Computed values

| compound | symmetry | method | average volume per atom [A^3/atom] | measured |
|---|---|---|---|---|
| Sc6AlInN8 | P2 | r²SCAN | 11.3 | - |
| NbTiO4 | No. 65 | vdW-DF-cx | 11.1 | - |
| NaCl-type LiBr | - | r²SCAN | 20.7 | volume 20.81 Å³/atom (diffraction) |
| Fe2ThCSi | No. 63 | MACE-MPA-0 (machine-learned potential) | 14.1 | - |